Computed values

Crystal	Symmetry	Case	Functional	Remark	Result	experimental value
Al2O3	R-3	neutral Al vacancy (site 3 of 3), 40-atom cell	RPBE	-	net spin moment of the cell 3 μB; largest spin moment on one atom 0.356 μB	-
Ga4Se3S	P3m1, #156	neutral S self-interstitial, -2.4% biaxial (0001) strain, 32-atom supercell, elemental reference states	DFT-LDA	doubtful: it includes the strain energy of another functional's geometry	defect formation energy 1.18 eV	-
KI	-	(001) film, about 10 Å thick	PBE+D3	-	electron affinity 1.72 eV	-
Sb8TeS11	-	isolated sheet	DFT-LDA	doubtful	electron affinity 4.46 eV	-
Ga3AsN2	Cmc2_1, #36	(010) slab, d_slab = 8.9 Å	r2SCAN meta-GGA	-	computed band gap 1.54 eV	-
cuprous chromite	C2/m, #12	Sc substituting for Cr, on 1 of 8 sublattice sites	PBE+U	-	computed widest gap near the Fermi level 1.994 eV; computed gap between filled and empty levels 1.994 eV	undoped CuCrO2 (R-3m): band gap = 3.2 eV
rhombohedral CrCl3	R-3	sheet, 2 layers	HSE06 hybrid DFT	-	computed band gap 3.99 eV	CrCl3 (2D monolayer of edge-sharing CrCl6 octahedra, R-3): band gap = 2.68 eV (monolayer, film, 4.3 K, scanning tunnelling spectroscopy)
C3Si2	R3m, #160	neutral C vacancy defect (site 3 of 6), 40-atom supercell	GGA-PBEsol	-	mean outward shift of the defect site's first shell of neighbours 0.143 Å; largest shift of a host atom 0.537 Å	-